Simulation summary

1. rock-salt SnS (space group Fm-3m), compare: structure: PBEsol volume V from the PBE functional revised for solids (PBEsol) 23.67 Å^3/atom, PBEsol formation energy -0.445 eV/atom; vs experiment: volume = 24.39 Å³/atom (diffraction); SnS (Pnma): formation enthalpy = -100 kJ/mol (298 K)
2. TiTa4N5 (space group P63/mmc), compare: mixture: PBEsol volume V from the PBE functional revised for solids (PBEsol) 10.33 Å^3/atom, PBEsol formation energy -1.434 eV/atom, maximum atomic moment m_max at the PBEsol level 0.00 μB
3. hexagonal LaCo₃Ni₂ (space group P6/mmm, No. 191), compare: mixture: PBEsol volume V from the PBE functional revised for solids (PBEsol) 13.78 Å^3/atom, PBEsol formation energy -0.084 eV/atom, maximum atomic moment m_max at the PBEsol level 1.47 μB
4. gamma-MoC (space group P6̄m2, No. 187), compare: mixture: PBEsol volume V from the PBE functional revised for solids (PBEsol) 10.16 Å^3/atom, PBEsol formation energy -0.214 eV/atom; vs experiment: formation enthalpy = -8.4 kJ/mol (simple hexagonal, 298 K)
5. tetragonal YB₂C₂ (space group P4/mbm, No. 127), compare: mixture: PBEsol volume V from the PBE functional revised for solids (PBEsol) 9.95 Å^3/atom, PBEsol formation energy -0.495 eV/atom
6. tetragonal LaZnSb (space group P4/nmm, No. 129), compare: mixture: PBEsol volume V from the PBE functional revised for solids (PBEsol) 25.11 Å^3/atom, PBEsol formation energy -0.619 eV/atom
7. Mg3CdS4 (space group Pmn21), compare: mixture: PBEsol volume V from the PBE functional revised for solids (PBEsol) 23.07 Å^3/atom, PBEsol formation energy -1.223 eV/atom
8. Rh2As (space group Fm-3m), compare: elements: PBEsol volume V from the PBE functional revised for solids (PBEsol) 15.14 Å^3/atom, PBEsol formation energy -0.464 eV/atom
9. tetragonal KCaO₆(O₂) (space group I4̄c2, No. 120), compare: mixture: PBEsol volume V from the PBE functional revised for solids (PBEsol) 17.11 Å^3/atom, PBEsol formation energy -0.825 eV/atom, maximum atomic moment m_max at the PBEsol level 0.28 μB
10. orthorhombic TaCoGe (space group Pnma, No. 62), compare: structure: PBEsol volume V from the PBE functional revised for solids (PBEsol) 13.64 Å^3/atom, PBEsol formation energy -0.500 eV/atom
11. cubic Sr₂LuSbO₆ (space group Fm3̄m, No. 225), compare: structure: PBEsol volume V from the PBE functional revised for solids (PBEsol) 13.87 Å^3/atom, PBEsol formation energy -2.718 eV/atom
12. rhombohedral Cs₃Zr₂Cl₉ (space group R3̄c, No. 167), compare: mixture: PBEsol volume V from the PBE functional revised for solids (PBEsol) 29.93 Å^3/atom, PBEsol formation energy -1.998 eV/atom